Computed values

Calculations on PdTe2 [P-3m1] with PW91 yield a calculated band gap of 0.0 eV. Experiment gives it a band gap of 0 eV (a metal, no gap). With PBE+D3(BJ), we obtain for HfZrS3Se [P3m1] (+2% uniaxial strain along [0001], other dimensions held) an average electron effective mass of 0.50 m_e.